| crystal | space group | system | functional | remark | result | measured |
|---|---|---|---|---|---|---|
| Ni2CdNaF7 | Imma, orthorhombic | - | r2SCAN | - | magnetization M 0.00 μ_B/atom | - |
| tetragonal strontium cobalt tungstate | - | - | LDA | - | largest on-site spin moment 0.916 Bohr magnetons | Sr2CoWO6 (P21/c): ordered moment 2.35 μB (powder, for Co, 4 K, neutron diffraction) |
| TaV | R-3m, rhombohedral | - | MACE-MPA-0 (machine-learned potential) | - | average volume per atom 16.4 Å³ per atom | - |
| CrVCl6 | - | sheet, uniaxially strained in-plane by -1%, normal to a shortest lattice vector | r2SCAN | - | magnetization M 0.62 μ_B/atom | - |
| VSiC2 | P3m1, trigonal | keeping the NbSiC2 lattice | PBEsol | - | density of electronic states g(E) within roughly 0.4 eV on either side of the Fermi level 0.431 states/eV per atom | - |
| SnGeO4 | P2/c, monoclinic | (001)-plane biaxial strain: +2%, cell clamped out of plane | HSE06@PBE | - | computed lowest direct bandgap 2.419 eV | - |
| wurtzite beryllium telluride | P6_3mc, hexagonal | - | PBEsol | - | heat of formation -0.35 eV per atom | - |
| lithium disilicate | Ccc2, orthorhombic | (001)-plane biaxial strain: +3%, cell clamped out of plane | HSE06@PBE | - | computed bandgap energy 6.86 eV | - |
| PbCaZr2O6 | P4/mmm | - | SevenNet-0 (machine-learned potential) | without LO-TO splitting | highest Γ-point phonon frequency 779 1/cm | - |
| Ca2PF | P-3m1, trigonal | - | PET-MAD-S 1.6 (machine-learned potential) | - | average volume per atom 22.5 Å³ per atom | - |
| AlSc2N3 | Immm, orthorhombic | - | r2SCAN+rVV10 | - | m_e* 0.34 m_e | - |
| Pt3Ti5Si8 | Pm, monoclinic | - | rev-vdW-DF2 | - | heat of formation -0.55 eV per atom | - |
| PZT 50/50 | P4mm, tetragonal | - | PBEsol | - | min. optical phonon freq. at Γ (imag. as negative) 40.32 1/cm; orientationally averaged electronic relative permittivity ε_r,∞ 6.542; long-wavelength index of refraction (isotropic average) 2.558; birefringence Δn (n_e − n_o) -0.085 | PbZr0.5Ti0.5O3 (alloy, P4mm): refractive index 2.54 (film, ellipsometry at 633 nm); PbZr0.5Ti0.5O3 (perovskite, P4mm): electronic permittivity 5.64 (film, spectroscopic ellipsometry) |
| 10H-zinc sulfide | - | -3% axial strain in the [11-20] direction | Stillinger-Weber (force field) | - | total energy per atom referenced to zero strain 4.837 meV/atom; applied uniaxial stress (σ > 0 for tension) -3.077 GPa | - |
| germanium selenide | P6_3mc, hexagonal | - | GW (G0W0 from PBEsol) | - | computed bandgap energy 1.15 eV | GeSe (orthorhombic, Pnma): band gap 1.16 eV |
| Al3YN4 | Pmmm, orthorhombic | - | PBE | doubtful: it includes the strain energy of another functional's geometry | heat of formation -1.04 eV per atom | - |
| ZnCoCs6Cl10 | I-42m, tetragonal | P = 3 GPa | PBEsol | doubtful | m_e* 9.31 m_e | - |
| Ti4ZrN5 | R-3m, rhombohedral | - | PET-OMat-S (machine-learned potential) | without LO-TO splitting | highest Γ-point phonon frequency 571 1/cm | - |
| ScZnRbN2 | P-4m2, tetragonal | - | MACE-MPA-0 (machine-learned potential) | - | heat of formation -0.61 eV per atom | - |
| Mo2SeTe3 | P3m1, trigonal | +1% axial strain in the [0001] direction | rVV10 | - | min. optical phonon freq. at Γ (imag. as negative) 21.32 1/cm | - |
| Ga4InSb5 | I-4, tetragonal | - | PBE | doubtful: it includes the strain energy of another functional's geometry | heat of formation -0.15 eV per atom | - |
| GeSi7 | P-43m, cubic | - | LDA | - | average volume per atom 20.0 Å³ per atom | - |
| Hf2CN | P4/mmm, tetragonal | - | PBEsol | - | min. optical phonon freq. at Γ (imag. as negative) 158.3 1/cm | - |
| Nb2SrBa3O9 | P-3m1, trigonal | +2% axial strain in the [0001] direction | PET-MAD-S 1.6 (machine-learned potential) | - | total energy per atom referenced to zero strain 1.244 meV/atom; applied uniaxial stress (σ > 0 for tension) 1.305 GPa | - |
| Sc3InN4 | R-3m | -4.5% uniaxial strain along [0001] | PBEsol | - | average transverse strain 1.013 % | - |
| SnGeSi2O8 | P3 | +0.8% biaxial strain in the (0001) plane | r2SCAN | - | average volume per atom 18.0 Å³ per atom | - |
| SnSi7 | Pmm2, orthorhombic | keeping the GeSi7 lattice | GFN1-xTB (tight binding) | - | isotropic shear modulus μ (Hill approximation) 39.32 GPa; polycrystalline Young's modulus (Hill) 104.1 GPa; ν_VRH 0.324; longitudinal wave speed c_L in a polycrystal 7.172 km s⁻¹; aggregate shear-wave velocity V_S 3.658 km s⁻¹; elastic Debye temperature θ_D 433.7 K | - |
| HP3-silicon disulfide | - | -0.8% equibiaxial strain in (001) | PBE | - | total energy per atom referenced to zero strain 0.297 meV/atom; average in-plane normal stress (+ tensile, − compressive) -0.202 GPa | - |
| R-phase bismuth ferrite | - | -2% axial strain in the [1-100] direction | PBEsol | - | computed lowest direct bandgap 0.830 eV | - |
| Mo3W | P2/m, monoclinic | - | SCAN | - | density of electronic states g(E) within roughly 0.2 eV on either side of the Fermi level 0.507 states/eV per atom; avg. Fermi velocity v_F 7.774 10⁵ m/s | - |
| Ru2SrBaO6 | Amm2, orthorhombic | - | PBE | - | unit-cell parameter a 7.531 Å; unit cell dimension b 3.278 Å; c 10.47 Å; ρ_calc 6.719 g cm⁻³; mean nearest-neighbour distance 2.130 Å; distance from oxygen to the closest atom in its first coordination shell 1.952 Å | - |
| CsCl-type RuSc | - | - | r2SCAN | - | density of electronic states g(E) within roughly 0.2 eV on either side of the Fermi level 0.804 states/eV per atom; avg. Fermi velocity v_F 5.853 10⁵ m/s | - |